First-principles data

- tetragonal MgPt2Ga in P4/mmm: PBEsol bulk modulus 172 GPa
- Ag2ZnIn in Cmmm: BEEF-vdW bulk modulus 56 GPa
- orthorhombic HfMoSi in Ima2: PBEsol bulk modulus 194 GPa
- SrAg5In in I-4m2: PBEsol bulk modulus 78 GPa
- trigonal Nb2Ru4Mo3 in P-3m1: PET-OMAD-S (machine-learned potential) bulk modulus 244 GPa
- orthorhombic CaLaRhPt in Amm2: MACE-MPA-0 (machine-learned potential) bulk modulus 71 GPa
- cubic CaBr2 in Fm-3m: PBEsol bulk modulus 36 GPa
- HfPtSi in P-62m: PET-OMAD-S (machine-learned potential) bulk modulus 182 GPa
- tetragonal GaAl2N2As in I-4m2: PBEsol bulk modulus 132 GPa
- tetragonal Cu2TlBSe4 in I-4: PBEsol bulk modulus 72 GPa
- tetragonal Cd4SSe2Te in P-4m2: Stillinger-Weber (force field) bulk modulus 51 GPa
- tetragonal CsCd4Bi3 in P4/mmm: PBEsol bulk modulus 26 GPa
- otavite (CdCO3) in R-3c, at 6 GPa: PBEsol bulk modulus 131 GPa [measured: CdCO3 (R-3c): bulk modulus 98 GPa (powder, 295 K, X-ray P-V data to 7.3 GPa)]
- FeRuB2 in Imm2: MACE-MPA-0 (machine-learned potential) bulk modulus 197 GPa
- monoclinic Ca2AlF8 in C2/m: SevenNet-0 (machine-learned potential) bulk modulus 64 GPa
- monoclinic Sn5HgSe6 in C2/m: PBEsol bulk modulus 57 GPa
- hexagonal NaBC in P-6m2: PET-OMat-S (machine-learned potential) bulk modulus 136 GPa
- Mg3CdO4 in Cmmm: PBEsol bulk modulus 152 GPa
- monoclinic InGa2Te2Se in Cm: rVV10 bulk modulus 24 GPa
- Ag2GeTe2S in Cmc21: MACE-MPA-0 (machine-learned potential) bulk modulus 37 GPa
- orthorhombic Ti2MoWGe4Si4 in C222: PBEsol bulk modulus 166 GPa
- orthorhombic NiAsS in Pmn21: SevenNet-l3i5 (machine-learned potential) bulk modulus 96 GPa
- monoclinic NbOIBr2 in C2: rVV10 bulk modulus 20 GPa
- cubic Ag7P in Fm-3m: GFN1-xTB (tight binding) bulk modulus 123 GPa
- tetragonal In3Sn in I4/mmm: PET-OMat-S (machine-learned potential) bulk modulus 38 GPa
- tetragonal HfZr2Pd in P4/mmm: PET-OMat-S (machine-learned potential) bulk modulus 113 GPa
- MgSnTe2 in R-3m: PET-OMAD-S (machine-learned potential) bulk modulus 45 GPa
- hexagonal Ba2AgCuSb2 in P-6m2: PBEsol bulk modulus 48 GPa
- rhombohedral Al2B4N5Sb in R3: r2SCAN bulk modulus 177 GPa
- SrSnTe2 in R-3m: PET-MAD-S 1.6 (machine-learned potential) bulk modulus 37 GPa
- tetragonal CaIr2SiSn in I4mm: PET-OMAD-S (machine-learned potential) bulk modulus 115 GPa
- InGa3Ge4O14 in R-3m: PBEsol bulk modulus 217 GPa